DFT results

With DFT (PBE), we obtain for CoCuAl3 [I4mm] (+1% biaxial strain parallel to (001)) a theoretical band-gap energy of 0.00 eV.
With WC, we obtain for C14 ZrMn2 a theoretical band-gap energy of 0.00 eV.
With HSE06@PBE, we obtain for NaLiTa2O6 [R3] a theoretical band-gap energy of 6.46 eV.
Calculations on Janus SnSSe (-0.75% biaxial strain parallel to (0001)) with DFT-LDA yield a theoretical band-gap energy of 0.64 eV. As measured, SnSSe (alloy, P-3m1) has a band gap of 1.59 eV (nanostructure, diffuse reflectance).
With r2SCAN meta-GGA, we obtain for Zn2Al5 [C2/m] (-1.5% biaxial strain parallel to (001)) a theoretical band-gap energy of 0.00 eV.
Calculations on Li2TaNbO6 [R-3] with DFT (PBEsol) yield a theoretical band-gap energy of 2.65 eV.
Calculations on RuRh [C2] (-1% biaxial strain parallel to (010)) with DFT (PBEsol) yield a theoretical band-gap energy of 0.00 eV.
Calculations on SnPbSi6 [R3m] with PBE0 yield a theoretical band-gap energy of 0.60 eV.
Calculations on Fe5PtNi4 [P4/mmm] (+3.6% shear deformation between [100] and [001]) with DFT (PBEsol) yield a theoretical band-gap energy of 0.00 eV.
With DFT-LDA, we obtain for Pb2ZrTiO6 [P4/mmm] a theoretical band-gap energy of 2.20 eV.
With HSE06@PBE, we obtain for Lu2InGaO6 [P-6m2] a theoretical band-gap energy of 3.69 eV.
With DFT (PBEsol), we obtain for Ta3W3N4 [P4mm] (uniaxial strain ε = +1% along [110]) a theoretical band-gap energy of 0.00 eV.
Calculations on anatase-type zirconium dioxide (+1% biaxial strain parallel to (001)) with B3LYP yield a theoretical band-gap energy of 5.75 eV. Experiment gives unstrained ZrO2 (phase not stated) a band gap of 5.8 eV.
Calculations on Ta2N3 [P-3m1] with r2SCAN meta-GGA yield a theoretical band-gap energy of 0.00 eV.
Calculations on CsCdI2Br [Pmm2] with PBE+SOC yield a theoretical band-gap energy of 0.94 eV.
With PBE0@PBE, we obtain for Sr2CP2Cl2 [C2/m] a theoretical band-gap energy of 2.94 eV.